{"formula": "elpasolite cesium sodium bismuth chloride", "xc": "B3LYP", "calculated least direct gap [eV]": 5.16}
{"formula": "ClMoNa3O4", "sg": "P4/nmm", "case": "structure relaxed at the r²SCAN level", "xc": "G0W0@HSE06", "calculated least direct gap [eV]": 7.87}
{"formula": "manganese bismuth telluride", "sg": "R-3m", "xc": "rev-vdW-DF2", "calculated least direct gap [eV]": 0.54, "experiment": "band gap 0.17 eV (single crystal, 30 K, infrared interband onset)"}
{"formula": "fluorite-type strontium fluoride", "xc": "rVV10", "calculated least direct gap [eV]": 6.49}